Formula	Space group	System	Functional	Cell volume per atom [Å³/atom]	lab value
sederholmite (NiSe)	-	-	LDA	14	volume = 15.55 Å³/atom (diffraction)
Ta$_{3}$AlC$_{2}$	P6$_{3}$/mmc	+1.2% biaxial strain in the (10-10) plane	PBE	14	unstrained Ta3AlC2 (P63/mmc): volume = 13.18 Å³/atom (293 K, diffraction)
CuAlO$_{2}$	R3m	-	LDA	11	CuAlO2 (R-3m): volume = 10.04 Å³/atom (diffraction)
YGa$_{3}$	Pm-3m	-	LDA	18	-
BaV$_{3}$Mn$_{4}$O$_{12}$	P1	-	PBE+U	12	-
MnGa2S4	I-4	no spin	PBEsol	20	MnGa2S4 (C2/c): volume = 20.77 Å³/atom (diffraction)
spinel Sn3N4	Fd-3m	-	PBE	14	-
MoVO$_{3}$F$_{2}$	Cmcm	-	PBE+U	14	-
klockmannite CuSe	P6$_{3}$/mmc	at 5 GPa	PET-OMAD-S (machine-learned potential)	18	CuSe (P63/mmc) at ambient pressure: volume = 19.31 Å³/atom (diffraction)
PdAu	I4/mmm	-	SevenNet-l3i5 (machine-learned potential)	17	-
GeSi$_{7}$	Amm2	at 6 GPa	LDA	19	-
HfZrO$_{4}$	R-3m	-	PBEsol	11	-
IrPt$_{3}$Al$_{6}$	P3m1	-	PET-OMat-S (machine-learned potential)	16	-
SbTaAs2Cl2	P3m1	at 4 GPa	PBE+D3(BJ)	21	-
rock salt HfN	Fm-3m	-	revPBE	12	volume = 11.53 Å³/atom (diffraction)
KNa$_{2}$CuO$_{2}$	I4mm	-	r2SCAN	17	-